{"compound": "orthorhombic W2TiMoTe8", "space_group": "Pmm2, No. 25", "system": "neutral missing W atom (site 1 of 2), relative to the pure elements, supercell of 24 atoms", "method": "r²SCAN", "remark": "doubtful: it includes the strain energy of another functional's geometry", "formation enthalpy [eV]": 2.59}
{"compound": "Cd5S3SeTe", "space_group": "Imm2", "system": "(010) surface, 8.5 Å film", "method": "r²SCAN", "E_surf [J m⁻²]": 0.36}
{"compound": "tetragonal RhIn4", "space_group": "P4/mmm, No. 123", "system": "(001) facet, 6.0 Å thin film", "method": "PBEsol+DMFT", "largest long-lived d-shell local moment in the paramagnetic state [Bohr magnetons]": 0.077, "largest equal-time local magnetic moment of any d shell [Bohr magnetons]": 1.099, "quasiparticle mass enhancement factor m*/mb": 1.040}
{"compound": "VAgAl2", "space_group": "P4/mmm", "system": "neutral Al-on-Ag antisite, 32-atom cell", "method": "HSE06", "DOS within ~0.4 eV of EF [states/eV per atom]": 0.397}
{"compound": "alpha-GeTe", "space_group": "R3m", "system": "Re substituting for Ge, 1 in 27", "method": "r²SCAN", "energy of substitution [eV]": 2.71}
{"compound": "triclinic Ti2TaSi5Ge", "space_group": "P1, No. 1", "method": "r2SCAN+D3(BJ)", "volume per atom [Å³/atom]": 14.1}
{"compound": "trigonal CaGeSeO6", "space_group": "P312, No. 149", "system": "(11-20) facet, 4.9 Å thin film", "method": "rVV10", "remark": "doubtful: it includes the strain energy of another functional's geometry", "E_surf [J m⁻²]": 0.93}
{"compound": "monoclinic Na5InS4", "space_group": "P2_1/m, No. 11", "method": "HSE06", "volume per atom [Å³/atom]": 23.5}
{"compound": "orthorhombic CsLi2H6N3", "space_group": "Cmcm, No. 63", "system": "Ge-on-N substitution (5-fold site), 1/12 substitution", "method": "HSE06", "computed width of the largest electronic gap close to EF [eV]": 1.945, "computed occupied-unoccupied gap [eV]": 1.945, "total spin magnetic moment of the cell [Bohr magnetons]": 1, "maximum atom-resolved spin moment [Bohr magnetons]": 0.341}
{"compound": "rhombohedral GeBi2Te4", "space_group": "R-3m, No. 166", "system": "S-on-Te substitution (3-fold site), 1/16 substitution", "method": "vdW-DF3-opt1", "energy of substitution [eV]": -0.23}
{"compound": "MnCo4Pd", "space_group": "P2/m", "system": "(110) surface, 8.9 Å film", "method": "r²SCAN", "WF [eV]": 4.33}
{"compound": "orthorhombic Cd3S2Se", "space_group": "Fdd2, No. 43", "system": "Cl-on-Se substitution, 1/4 substitution", "method": "SevenNet-0 (machine-learned potential)", "energy of substitution [eV]": -0.61}
{"compound": "hexagonal Hf6CrSnPb", "space_group": "P-6, No. 174", "method": "r²SCAN", "density [g cm⁻³]": 12.64, "mean nearest-neighbour (NN) spacing [Å]": 2.821, "a-axis lattice constant [Å]": 7.953, "cell parameter along the c axis [Å]": 3.475, "average distance d_avg from Sn to the 9 nearest atoms [Å]": 3.031, "average distance d_avg from Pb to the 9 nearest atoms [Å]": 3.085}
{"compound": "purple plague (gold dialuminide)", "space_group": "Fm-3m, No. 225", "system": "Zr-on-Al substitution, 1/32 substitution", "method": "r²SCAN", "remark": "doubtful", "DOS within ~0.4 eV of EF [states/eV per atom]": 0.314}
{"compound": "rhombohedral KRhF6", "space_group": "R-3, No. 148", "method": "HSE06", "formation energy per atom [eV per atom]": -1.92}
{"compound": "α-titanous chloride", "method": "r2SCAN+D3(BJ)", "remark": "doubtful: the run may have ended in a false, metastable or unconverged electronic or spin state", "a-axis lattice constant [Å]": 5.968, "cell parameter along the c axis [Å]": 17.45, "density [g cm⁻³]": 2.855, "mean nearest-neighbour (NN) spacing [Å]": 2.410, "average layer spacing d_avg [Å]": 5.816, "experimental value": "a = 6.153, c = 17.599 Å (diffraction), density = 2.71 g/cm³ (α, X-ray diffraction)"}